compound	space group	case	method	remark	result	lab value
ε-InSe	-	Ag substitutional on In (Ag_In) (site 1 of 2), 1 out of 16	HSE06+D3(BJ)	-	computed widest gap near the Fermi level 0.541 eV	undoped InSe (P-6m2): band gap = 1.31 eV (4 K, near-band-edge photoluminescence peak)
BaCu₂Al intermetallic	R3̄m	-	HSEsol	-	density of states within about 0.2 eV of the Fermi level 0.444 states/eV per atom; mean Fermi velocity 6.588 10⁵ m/s	-
W₂Mo₃S₄Se₆	Cm	2D slab, number of layers: 2	HSE06+D3(BJ)	-	computed smallest direct gap 1.939 eV	-
lead tin telluride (PbSnTe₂)	R3m	(112̄0) surface plane, 8.8 Å thin film	PBEsol	-	computed smallest direct gap 0.692 eV	-
calcium platinum germanide (Ca₃Pt₂Ge₃)	P2₁/m	neutral Pt self-interstitial (Ptᵢ), 32 atoms per supercell, pure elements as reference	TM	doubtful: it includes the strain energy of another functional's geometry	formation energy 0.7 eV	-
TiRh2Co	C2/m	-	LDA	-	density of states within about 0.4 eV of the Fermi level 1.115 states/eV per atom; largest spin moment on one atom 0.000 μB	-
PoGa2Se4	I4/m	-	PBEsol	-	elastic Debye temperature 202.3 K	-
tetragonal PbTiO₃	P4mm	vanadium substitutional on Ti, 8.33% V doping	r2SCAN+rVV10	doubtful: it relaxed to a cell whose proportions differ from the given one's by over 8%	net spin moment of the cell 1 μB; largest spin moment on one atom 0.743 μB	-
hafnium tantalum tungsten silicide (HfTa₂WSi₂)	Fmm2	-	HSE06	-	density of states within about 0.4 eV of the Fermi level 0.448 states/eV per atom	-
Ba₃SiS₅	P4̄3m	-	r²SCAN	-	median energy of the optical transitions 6.792 eV	-
Zr3Fe	P4/mmm	(110) surface, 9.0 Å film	r²SCAN	-	density of states within about 0.2 eV of the Fermi level 1.020 states/eV per atom; spin polarisation near the Fermi level -9.88 %	-
Bi₂InSe₄Cl	C2/m	neutral Bi vacancy (V_Bi), 24-atom supercell	r²SCAN	doubtful	computed widest gap near the Fermi level 0.643 eV	-